Calculated properties

With HSE, we obtain for Y₂AgCu [P4/mmm] a softest optical mode frequency at q = 0 (negative if unstable) of 43.26 cm⁻¹.
Calculations on InFBrI [R3m] with r²SCAN+D3(BJ) yield a calculated minimum direct energy gap of 1.194 eV.
Calculations on ordered Mg₀.₈₇₅Hg₀.₁₂₅O [Pmmm] with PBEsol+D3(BJ) yield an electron band mass of 0.33 m_0.
With SevenNet-l3i5 (machine-learned potential), we obtain for γ-TiCu [P4/nmm] (-3% biaxial strain in the (110) plane) (remark: without LO-TO splitting) a highest optical phonon frequency at Γ of 292 cm⁻¹.
Calculations on Ta2O5 [Pmmn] (+1% uniaxial strain along [001]) with PET-MAD-S 1.6 (machine-learned potential) yield an average volume per atom of 14 Å³/atom. Experiment gives unstrained Ta2O5 (Pmmm) a volume of 12.73 Å³/atom (diffraction).
Calculations on In3AlAs4 [Pm] with GGA-PBEsol yield a softest optical mode frequency at q = 0 (negative if unstable) of 39.48 cm⁻¹.
With GGA-PBEsol, we obtain for Ca2ZnPtN [P4/mmm] a bulk modulus of 82 GPa.
Calculations on BTeF [R3m] with DFT-LDA yield an average volume per atom of 19 Å³/atom.
Calculations on LaFeF₆ [Fm-3m] (-0.8% biaxial strain in the (110) plane) with r²SCAN yield a magnetic moment of 0.6 Bohr magnetons per atom.
With SevenNet-l3i5 (machine-learned potential), we obtain for RbAgC₂ [P4/mmm] an average volume per atom of 28 Å³/atom.
With PET-OMat-S (machine-learned potential), we obtain for Cs₂CoRhS₄ [Imm2] (remark: doubtful: it relaxed to a cell whose proportions differ from the given one's by over 8%) a bulk modulus of 21 GPa.
With DFT-LDA, we obtain for Ga5P4As [Imm2] (remark: doubtful) an electron band mass of 0.32 m_0.
Calculations on Sc₂PBi [P6₃/mmc] with GGA-PBEsol yield a DOS within ~0.2 eV of EF of 0.661 states/eV per atom.
Calculations on MgY2ScN [P4/mmm] with GGA-PBEsol yield an average volume per atom of 21 Å³/atom.
With DFT-LDA, we obtain for Zr3Sb2O3 [Cmcm] a calculated band gap Eg of 0.0 eV.
Calculations on Ti₃Ge [Pm-3m] with HSE yield a bulk modulus of 135 GPa.
With PBEsol+SOC, we obtain for NbAg₂Cu [P4/mmm] (on the lattice of NbRu2Cu) a largest single-site spin moment (m_max) of 0.001 μB.
Calculations on In₂AlBAs₄ [Amm2] (+2.25% biaxial strain in the (001) plane, other dimensions held) with GGA-PBEsol yield a softest optical mode frequency at q = 0 (negative if unstable) of 45.92 cm⁻¹.
With PET-OMat-S (machine-learned potential), we obtain for Mg₃CdRh₄Ge₂ [Cm] an average volume per atom of 18 Å³/atom.
Calculations on MnTe [Cmc21] (+2.4% uniaxial strain along [100]) with LDA (VWN) yield a largest single-site spin moment (m_max) of 3.992 μB. When unstrained MnTe (P63/mmc) is measured, the ordered moment is 4.35 μB (single crystal, for Mn, single-crystal neutron diffraction at 90 K).
With SevenNet-0 (machine-learned potential), we obtain for IrRhPt₁₀ [I4/mmm] a softest optical mode frequency at q = 0 (negative if unstable) of 41.46 cm⁻¹.
Calculations on MgCd₄S₂Se₃ [Imm2] (+1.5% biaxial strain in the (001) plane) with GGA-PBEsol (remark: doubtful) yield a static εr of 10.
With DFT-LDA, we obtain for ZrPtPdIn [F-43m] a DOS within ~0.2 eV of EF of 0.612 states/eV per atom and an average vF of 4.456 10⁵ m/s.
With PET-OMAD-S (machine-learned potential), we obtain for GaIn3N3As [P3m1] an elastic modulus C44 of 19.33 GPa, a Poisson's ratio (Voigt–Reuss–Hill average) of 0.387, a polycrystalline P-wave velocity of 4.505 km/s, a transverse wave speed cT in a polycrystalline solid of 1.935 km/s and a Debye temperature derived from elastic moduli of 253.4 K.